First-principles data

PBE+rVV10L predicts that a (100)-oriented HfO2 surface (P42/nmc, tetragonal) (5.3 Å slab) has a theoretical band gap Eg of 2.42 eV. Measurements on bulk HfO2 (amorphous) find a band gap of 5.7 eV (electron energy loss spectroscopy).

GGA-PBE gives the (010) surface of OsSbSe (P21/c) (12.6 Å film) an E_vac − E_CBM of 4.50 eV.

GGA-PBEsol predicts that a (110)-oriented L10 CoNi surface (10.3 Å slab) has a D(E) averaged from about 0.2 eV below to about 0.2 eV above EF of 1.272 states/eV per atom, a spin polarisation near the Fermi level of -77.56 % and a largest local spin magnetic moment μ_spin of 1.885 μB.

r²SCAN predicts that Mg6SeTe5 (Cm, monoclinic) (remark: doubtful: it includes the strain energy of another functional's geometry) has a formation energy from the elements of -1.12 eV/atom.

GGA-PBE gives Ba2LaNbO6 (C2/m, monoclinic) a volume per atom of 16.5 Å³/atom. Experimentally, it has a volume of 15.61 Å³/atom (300 K, diffraction).

GGA-PBE predicts that CoCu (C2/m, monoclinic) has a theoretical band gap Eg of 0.00 eV.

PET-MAD-S 1.6 (machine-learned potential) gives the (110) surface of PtCuAl4 (Cmme) (6.6 Å film) a surface energy σ of 1.30 J/m².

GGA-PBE gives Cd4ZnTe5 (Imm2) a formation energy from the elements of -0.46 eV/atom.

GGA-PBEsol predicts that YMn2GeC (Cmcm, orthorhombic) has a bulk modulus B0 of 157 GPa.

revTPSS gives a zinc dopant on a gallium site in ScGaSb2 (R-3m, rhombohedral) (25% Zn substitution) a D(E) averaged from about 0.4 eV below to about 0.4 eV above EF of 0.633 states/eV per atom.

PET-OMat-S (machine-learned potential) predicts that LaMnCoGe (R3m, rhombohedral) has an enthalpy of mixing ΔH_mix from the R-3m end members LaCo2Ge and LaMn2Ge of -27.11 meV atom⁻¹.

GGA-PBE predicts that a neutral vacant titanium site in rutile TiO2 (24 atoms per supercell) has a mean outward displacement of first-shell atoms from the defect site of 0.212 angstrom and a maximum host-atom displacement of 0.542 angstrom.

r²SCAN predicts that the (100) surface of RhNiAs (P4/nmm) (5.3 Å film) (remark: doubtful) has a D(E) averaged from about 0.2 eV below to about 0.2 eV above EF of 0.595 states/eV per atom.

r²SCAN+D3(BJ) predicts that Sb4S3Te3 (P21/m) has a volume per atom of 29.3 Å³/atom.

PBE+D3(BJ) predicts that a freestanding sheet of CdCl2-type CdBr2 (1-layer-thick film) has an E_vac − E_CBM of 3.90 eV.

Stillinger-Weber (force field) gives ordered Hg0.25Zn0.75Te0.25Se0.75 (Cm, monoclinic) a S-wave velocity of the polycrystalline material of 2.102 km/s and a Debye temperature from elastic constants of 238.2 K.

GGA-PBEsol gives a neutral Sn interstitial in SrSn2As2 (R-3m) (under +1.6% of biaxial strain in the (0001) plane, 35-atom cell) a theoretical gap between the highest occupied and lowest unoccupied levels of 0.063 eV.

PW91 gives a neutral magnesium self-interstitial in ordered Mg0.4Zn0.6O (R3m, rhombohedral) (30 atoms per supercell, pure elements as reference) (remark: doubtful: it includes the strain energy of another functional's geometry) a formation energy of 0.71 eV.

r²SCAN+SOC gives a thin (101)-oriented layer of MoCo (t_film ≈ 8 Å, surface ∥ parent {111}_cubic) an electron work function of 5.01 eV.

DFT-LDA predicts that a (001)-oriented MnP-type PtSi surface (9.0 Å slab) has an electron work function of 5.00 eV. Experiment gives PtSi (Pnma) a work function of 5.4 eV (300 K).

r²SCAN gives ordered Ga0.5Al0.5Sb0.5As0.5 (I212121, orthorhombic) (remark: doubtful: it includes the strain energy of another functional's geometry) an enthalpy of mixing ΔH_mix from the P-4m2 end members GaAlAs2 and GaAlSb2 of 18.11 meV atom⁻¹.

PBE+D3(BJ) predicts that a freestanding sheet of ordered W0.25Mo0.75Se0.25Te1.75 (Pm, monoclinic) (2 layers thick) has a cleaving energy of 0.59 J/m².

GGA-PBE gives a (11-20)-oriented ordered Ga0.75Al0.25As0.75Sb0.25 surface (P3m1, trigonal) (8.3 Å slab) an ionization energy of 5.07 eV.

GGA-PBE gives a selenium dopant on a phosphorus site in Sc2PCl3 (P4/mmm, tetragonal) (1 of 4 replaced) a D(E) averaged from about 0.4 eV below to about 0.4 eV above EF of 0.225 states/eV per atom.